| Formula | Space group | System | Method | Result | measured |
|---|---|---|---|---|---|
| CsRbMnCl4 | I4mm | spins alternating (110) planes | r2SCAN | largest spin moment on one atom 4.503 μB | - |
| Ag$_2$PbO$_2$ (silver plumbite) | No. 15 | - | PBE | volume 19 Å³/atom | volume 17.34 Å³/atom (diffraction) |
| Pd$_4$LaCaGe$_4$ | No. 12 | +3% uniaxial strain along [010] | PET-OMat-S (machine-learned potential) | energy relative to the unstrained cell 4.364 meV/atom; uniaxial stress, positive in tension 2.470 GPa | - |
| SnZrS$_4$ | No. 10 | -2% uniaxial strain along [001] | PET-OMAD-S+D3(BJ) (machine-learned potential) | volume 21 Å³/atom | - |
| AlTaN$_2$ | No. 164 | - | MACE-MPA-0 (machine-learned potential) | shear modulus (Hill average) 151.1 GPa; Young's modulus (Hill average) 381.3 GPa; elastic constant C11 534.0 GPa; elastic constant C12 172.1 GPa; elastic constant C13 101.0 GPa; elastic constant C33 585.4 GPa | - |
| MnFe3Ni4 | P2/m | -0.75% biaxial strain in the (001) plane | MEAM (force field) | volume 11 Å³/atom | - |
| ordered MoS$_{0.5}$Se$_{1.5}$ | No. 164 | -1.5% biaxial strain in the (0001) plane | HSE06@PBE | calculated smallest direct gap 2.039 eV | - |
| ZnSnN$_2$ (zinc tin nitride) | No. 166 | - | optB88-vdW | volume 12 Å³/atom | - |
| TaMoW$_2$N$_4$ | No. 156 | -2.4% uniaxial strain along [1-100] | PBEsol | density of states within about 0.2 eV of the Fermi level 0.311 states/eV per atom; energy relative to the unstrained cell 10.39 meV/atom; uniaxial stress, positive in tension -13.95 GPa | - |
| Pb3Ge3STe5 | Pmmm | - | SevenNet-0 (machine-learned potential) | energy of formation -0.2 eV/atom | - |
| PbSiBr$_6$ | No. 5 | - | PBE+D3(BJ) | calculated smallest direct gap 2.213 eV | - |
| Mn2Sb | P-62m | - | LAK | net moment 2.3 μB/atom | Mn2Sb (tetragonal, P4/nmm): saturation moment per atom 0.627 μB |
| ordered W$_{0.5}$Mo$_{0.5}$Se$_2$ | No. 164 | +1.5% biaxial strain in the (0001) plane | rev-vdW-DF2 | strain normal to the (0001) plane -0.694 % | - |
| Ag3Cu3Sn2 | Pm | +1.5% shear strain between [010] and [100] | PW91 | calculated band gap 0.0 eV | - |
| CdIr$_4$ | No. 166 | -1.5% biaxial strain in the (0001) plane | r2SCAN | volume 15 Å³/atom | - |
| Bi$_2$S$_3$ (bismuth sulphide) | - | free-standing 2D crystal, -1% biaxial strain in its plane | PBE0@PBE | calculated smallest direct gap 2.681 eV | - |